DFT results

We ran r2SCAN on Ca3Fe4V6O24 (space group P-1) and found that its bulk modulus B0 is 90 GPa.

When Ca5Mg (space group P-62m) is calculated with r2SCAN, the bulk modulus B0 is 19 GPa.

When Ca2PdZn (space group R3m) is calculated with r2SCAN+rVV10, the bulk modulus B0 is 32 GPa.

When Cu15La2Zn2 (space group R-3m) is calculated with r2SCAN, the bulk modulus B0 is 115 GPa.

We ran r2SCAN+rVV10 on GeIrU (space group Pnma) and found that its bulk modulus B0 is 162 GPa.

When Ac3N2 (space group R-3m) is calculated with r2SCAN+D4, the bulk modulus B0 is 54 GPa.

When GeLaPt (space group I4_1md) is calculated with r2SCAN, the bulk modulus B0 is 108 GPa. Measurements on it find a bulk modulus of 144 GPa (tetragonal, non-centrosymmetric ordered alpha-ThSi2 type, 300 K, high-pressure synchrotron powder XRD).

When Co6CuTi5 (space group Immm) is calculated with r2SCAN, the bulk modulus B0 is 165 GPa.

We ran r2SCAN on CoDyMg (space group Cmcm) and found that its bulk modulus B0 is 54 GPa.

When SiW (space group P4/nmm) is calculated with r2SCAN, the bulk modulus B0 is 257 GPa.

When Co5Ti (space group Cmmm) is calculated with r2SCAN, the bulk modulus B0 is 194 GPa.

We ran r2SCAN+rVV10 on MgSe3Zn2 (space group Cc) and found that its bulk modulus B0 is 61 GPa.

When MgPt (space group P4/mmm) is calculated with r2SCAN, the bulk modulus B0 is 138 GPa.

We ran r2SCAN on O13V6 (space group C2/m) and found that its bulk modulus B0 is 184 GPa.

We ran r2SCAN+rVV10 on ordered ZnTe0.875S0.125 (space group F-43m) and found that its bulk modulus B0 is 54 GPa.

When As8Bi7NbS24 (space group P1) is calculated with r2SCAN+rVV10, the bulk modulus B0 is 42 GPa.